First-principles data

formula & symmetry & case & measured & functional & remark & result \\
\hline
Bi2Sb6SeSTe10 & Pm & - & - & PBE0 & doubtful: it includes the strain energy of another functional's geometry & alloy formation enthalpy from the Cm parent compounds BiSb3SeTe5 and BiSb3STe5 1.421 meV per atom \\
ordered In0.5Al0.5N & I-42d & (110) face, 10.0 Å thick film & - & LDA & doubtful: it includes the strain energy of another functional's geometry & E_surf 2.07 J m⁻² \\
ordered GaTe0.5Se0.5 & P3m1 & 2D slab, 4 layers thick & - & r²SCAN+D3(BJ) & - & ionisation energy 4.93 eV \\
ordered Ge0.7Sn0.1Si0.2 & Imm2 & - & - & GFN1-xTB (tight binding) & - & longitudinal wave velocity of the polycrystalline aggregate 5.028 km/s; vt (polycrystal) 2.718 km/s; elastic-constant Debye temperature TD 311.0 K \\
monoclinic Ga2O3 & - & (001) face, 11.3 Å thick film & - & LDA & - & ionisation energy 7.13 eV \\
B1 TiC & - & Ta(Ti) defect, on 1 of 16 sublattice sites & - & AM05 & - & density of electronic states g(E) within roughly 0.4 eV on either side of the Fermi level 0.174 states/eV per atom \\
Ru2GaP & P21 & - & - & PBE & - & heat of formation -0.41 eV per atom \\
HfS2 & P63/mmc & - & - & LDA & - & heat of formation -1.49 eV per atom \\
ordered Mg0.375Cd0.625Se0.25Te0.75 & Cm & As(Te) defect (site 6 of 6), on 1 of 18 sublattice sites & - & PET-OMat-S (machine-learned potential) & - & substitution energy 1.26 eV \\
Si2CGe & P-4m2 & - & - & PBE & - & density of electronic states g(E) within roughly 0.4 eV on either side of the Fermi level 0.134 states/eV per atom \\
zinc-blende InP & F-43m & - & band gap 1.3 eV (p-type) & HSEsol & - & theoretical Eg 1.39 eV \\
AlB2-type VB2 & - & Mn(V) defect, on 1 of 8 sublattice sites & - & LDA & doubtful: it includes the strain energy of another functional's geometry & substitution energy 1.88 eV \\
ordered Ga0.6Al0.4P & Cm & - & - & MS2 & - & theoretical largest gap near EF 1.879 eV; theoretical gap between the highest occupied and lowest unoccupied levels 1.879 eV \\
InAl2P3 & P3m1 & - & - & LDA & - & theoretical Eg^dir 1.587 eV \\
In3PAs2 & Imm2 & Ge(In) defect (next to 2 As and 2 P), doped with 16.7% germanium & - & AM05 & - & theoretical gap between the highest occupied and lowest unoccupied levels 0.000 eV \\
ordered Sn0.125Si0.875C & Pm & C(Si)^0 defect (site 5 of 7), 32-atom supercell, referenced to the pure elements & - & PBE & - & ΔEf 4.30 eV \\
K2TiWO6 & Amm2 & - & - & PBEsol & - & a-axis length 7.856 Å; b lattice parameter 5.585 Å; length of lattice vector c 5.608 Å \\
Ta3CN2 & Cm & Hf(Ta) defect (6-fold site), on 1 of 18 sublattice sites & - & PBE & - & density of electronic states g(E) within roughly 0.4 eV on either side of the Fermi level 0.256 states/eV per atom \\
IrRhPt2O8 & Immm & - & - & PW91 & - & density of electronic states g(E) within roughly 0.4 eV on either side of the Fermi level 0.566 states/eV per atom; spin polarization near EF -0.19 %; maximum spin magnetic moment on a single atom 0.111 Bohr magnetons \\
clinopyroxene MgGeO3 & C2/c & (001) surface, 5.1 Å film & - & vdW-DF & - & ionisation energy 6.30 eV \\
Mg6Al3BS12 & Pm & - & - & PBE & - & electron effective mass m* 2.34 m_e \\
KHS & P21/m & (110) surface, 9.5 Å film & - & PBE+D3(BJ) & - & theoretical Eg^dir 3.237 eV \\
scotlandite (PbSO3) & - & (010) face, 5.3 Å thick film & - & PBE & - & ionisation energy 6.11 eV \\
SnSSe & P3m1 & Se(Sn)^0 defect (site 1 of 2), supercell of 24 atoms & SnSSe (alloy, P-3m1): band gap 1.59 eV (nanostructure, diffuse reflectance) & r²SCAN0 & - & theoretical largest gap near EF 2.235 eV; theoretical gap between the highest occupied and lowest unoccupied levels 2.235 eV \\